Simulation summary

At the PET-OMAD-S (machine-learned potential) level, trigonal ZnBeS2 (P3m1) (+2% strain applied along the [0001] axis) shows a volume per atom of 16.9 Å³/atom.
At the DFT-PBEsol level, rhombohedral PtGeO2 (R-3m) shows a lowest optical-branch frequency at the BZ center (negative for an imaginary mode) of 86.00 cm⁻¹.
At the DFT (LDA) level, B2 MgLa (Pm-3m) (-1% uniaxial strain along [001]) shows a volume per atom of 28.7 Å³/atom. Experimentally, unstrained MgLa (Pm-3m) has a volume of 31.17 Å³/atom (diffraction).
At the DFT-PBE level, InBN2 (P-4m2) shows an effective mass of electrons of 0.15 m0.
According to DFT-PBEsol, GaScIn2N4 (R-3m) (remark: without LO-TO splitting) has a maximum zone-center phonon frequency (no LO-TO splitting) of 609 cm⁻¹.
According to DFT-PBEsol, half-Heusler SnPdTi has a reciprocal of the direction-averaged inverse hole effective mass of 0.925 m0.
According to DFT (LDA), tetragonal LiKTe (P4/nmm) has a computed minimum direct band gap of 2.348 eV.
At the DFT-PBEsol level, tetragonal ZnMg3O4 (I4/mmm) (+2.4% (001) biaxial strain) shows an incompressibility of 144 GPa.
According to RPBE, PtCuAl4 (I422) (remark: doubtful: it includes the strain energy of another functional's geometry) has a heat of formation of -0.43 eV per atom.
At the PBE+D3(BJ) level, β-cristobalite SiO2 (I-42d) shows a computed bandgap of 6.77 eV. As measured, SiO2 (phase not stated) has a band gap of 9.0 eV (300 K).
According to GW (G₀W₀@PBEsol), O3-ScNaO2 (R-3m) (pressure: 8 GPa) has a computed bandgap of 6.51 eV.
At the DFT-PBEsol level, rock-salt indium(III) nitride (Fm-3m) (remark: doubtful) shows a near-Fermi-level density of states (DOS, window half-width ≈ 0.2 eV) of 0.009 states/eV per atom.
At the DFT (r2SCAN) level, MoH2 (I4/mmm) (on the lattice of TiH2) shows an elastic stiffness c13 of 156.6 GPa, an elastic stiffness c33 of 348.7 GPa, an elastic stiffness c44 of 92.89 GPa, an orientationally averaged unscreened plasma frequency of 7.198 eV, a free-carrier plasma energy in the ab plane of 7.380 eV and an ωp ∥ c of 6.820 eV.
At the DFT (r2SCAN) level, hexagonal diamond silicon (+1% strain applied along the [11-20] axis) shows a volume per atom of 20.2 Å³/atom. In experiments on unstrained Si (Fd-3m), the volume is 20.02 Å³/atom (298 K, diffraction).
At the PET-OMAD-S (machine-learned potential) level, Rb4ClF3 (Pm-3m) shows a transverse elastic wave velocity in the polycrystal of 1.895 km/s and a Debye characteristic temperature from elastic data of 211.0 K.
At the WC level, tetragonal AlB2P2As (I-4m2) shows a computed minimum direct band gap of 0.576 eV.
At the DFT (r2SCAN) level, trigonal Sn2CuAg (P-3m1) (remark: without LO-TO splitting) shows a maximum zone-center phonon frequency (no LO-TO splitting) of 189 cm⁻¹.
According to DFT-PBEsol, body-centered cubic lithium metal has a Poisson's ratio νH in the Hill approximation of 0.358. As measured, it has a Poisson's ratio of 0.36 (bcc, 298 K).
According to DFT (r2SCAN), AuCu3-type In3Sc has an electron-phonon mass enhancement parameter λ of 0.546 and an electronic MFP λe (T = 300 K) of 8.230 nm.
According to HSE06@PBE, trigonal AlBPSb (P3m1) (with the lattice vectors of GaBPSb) has a computed minimum direct band gap of 1.844 eV.
According to GW (G₀W₀@PBE), rhombohedral AlBP2 (R3m) has a computed minimum direct band gap of 2.303 eV.
At the DFT-PBEsol level, rock-salt niobium monocarbide (+1.6% (111) biaxial strain) shows a ρλ perpendicular to the c-axis of 7.274 10⁻¹⁶ Ω m², an out-of-plane (c-axis) ρλ product of 6.970 10⁻¹⁶ Ω m², an E(ε) − E(0) of 10.30 meV atom⁻¹ and a mean in-plane stress (negative in compression) of 9.203 GPa.
According to DFT (LDA), rutile stannic oxide (-1.5% (001) biaxial strain) has a computed bandgap of 0.96 eV. Experimentally, SnO2 (P42/mnm) has a band gap of 3.5 eV (n-type electrode).
At the PET-OMat-S (machine-learned potential) level, tetragonal Ti3CN2 (I4/mmm) shows a volume per atom of 9.8 Å³/atom.